First-principles data

HSE06 predicts that AgCu2AsS4 [Pmn21] has a calculated band gap of 1.28 eV. PBEsol gives V3Mn3C [Fd-3m] a largest atomic magnetic moment of 0.88 μ_B, a net magnetization of 0.31 T, an absolute DOS spin polarization at E_F of 14 % and a min(E_non-FM) − E_FM of 20 meV per magnetic atom. r2SCAN gives the (11-20) surface of NaHF2 [R-3m] a surface formation energy of 0.35 J m⁻². HSE06 predicts that titanium oxide (TiO2) [Pn-3m] has a calculated minimum vertical gap between the valence and conduction bands of 4.47 eV. In the lab, TiO2 (anatase, I41/amd) shows a smallest direct gap of 3.98 eV (experiment quoted from earlier work). r2SCAN+rVV10 gives Ba5GeN2 [P2_1/m] (remark: the magnetic order is undecided) a largest atomic magnetic moment of 0.03 μ_B, a net magnetization of 0.02 T and an absolute DOS spin polarization at E_F of 7 %. r2SCAN gives gallium zirconium oxide (Ga3ZrO6) [P2_1/c] a formation enthalpy of -2.47 eV per atom. r2SCAN gives the (10-13) surface of AlGaMn6Nb2Hf2 [P-3m1] a surface formation energy of 2.20 J m⁻². r2SCAN gives the (100) surface of Sn2Pb2Ca3SrPo6Te2 [Fmmm] (remark: may be polar) a surface formation energy of 0.27 J m⁻². r2SCAN+U predicts that nickel tungsten oxide (Ni2WO6) [P-1] has a magnetization M of 0.22 μB per atom. r2SCAN gives the (112) surface of D022 Pd3V [I4/mmm] a work function φ of 4.73 eV. PBEsol predicts that V4ZnGa3 intermetallic [P-4m2] has an average volume per atom of 13.6 A^3/atom. r2SCAN gives Mn4Li4CN2S [Pnc2] a formation enthalpy of -0.61 eV per atom. r2SCAN gives the (110) surface of Os3CuAl6 intermetallic [P4/mmm] a work function φ of 4.72 eV. r2SCAN+rVV10 gives GaSb3O6 [P2_1] an average volume per atom of 15.9 A^3/atom. r2SCAN+D4 gives Sb2Se2S [R-3m] a formation enthalpy of -0.27 eV per atom. r2SCAN predicts that Cs2Se2O7 [P2_1] has a calculated band gap of 4.16 eV. r2SCAN+rVV10 predicts that ScFe2SbS5 [P-1] has a ρ of 3.67 g/cm^3, an energy relative to competing phases of 52 meV per atom and an energy of cohesion of 4.49 eV per atom. r2SCAN predicts that Ag2PdAl intermetallic [P2/m] has a magnetization M of 0.00 μB per atom. r2SCAN gives chromium nickel silicide (CrNiSi2) [R3] (no spin) an average volume per atom of 11.4 A^3/atom. r2SCAN predicts that the (101) surface of niobium vanadium arsenide (NbVAs2) [P2_1/m] has a work function φ of 4.83 eV. PBEsol predicts that scandium vanadium cobalt antimonide (Sc2V5Co6Sb7) [I-4m2] has a bulk modulus B_0 of 140 GPa. r2SCAN+U+rVV10 predicts that the (001) surface of MnCdGeO4 [P4_122] has a surface formation energy of 1.10 J m⁻². r2SCAN gives CsLiMgH4 [R3m] a ρ of 2.71 g/cm^3, an energy relative to competing phases of 30 meV per atom and an energy of cohesion of 2.25 eV per atom. the RPA on a second structure type (on r2SCAN's orbitals) predicts that half-Heusler NiZrGe [F-43m] (type: ZrBeSi) has a RPA relative energy of the ZrBeSi-type structure of 113 meV per atom. r2SCAN gives GeNb2O5 [P2_1/c] a ρ of 5.40 g/cm^3, an energy relative to competing phases of 130 meV per atom and an energy of cohesion of 6.27 eV per atom. r2SCAN gives Zr7B3 [P21/m] an average volume per atom of 17.6 A^3/atom. r2SCAN gives CaTcSiO5 [C2/c] a largest atomic magnetic moment of 1.49 μ_B, a net magnetization of 0.00 T and a min(E_non-FM) − E_FM of -172 meV per magnetic atom. r2SCAN gives Sr2N2S [P4_2/mmc] a formation enthalpy of -1.35 eV per atom. r2SCAN predicts that strontium manganese platinum telluride (SrMn2PtTe6) [C2/m] (remark: the magnetic order is undecided) has a largest atomic magnetic moment of 4.23 μ_B, a net magnetization of 0.00 T, an absolute DOS spin polarization at E_F of 0.00 % and a min(E_non-FM) − E_FM of -10 meV per magnetic atom. r2SCAN+rVV10 predicts that Pt3CTe [Pc] has a magnetization M of 0.00 μB per atom. r2SCAN+rVV10 predicts that K2AuBi intermetallic [Cmcm] has a ρ of 5.84 g/cm^3, an energy relative to competing phases of -24 meV per atom and an energy of cohesion of 2.53 eV per atom. r2SCAN gives TaMoMn3Si [P63mc] (remark: the magnetic order is undecided) a magnetization M of 0.00 μB per atom.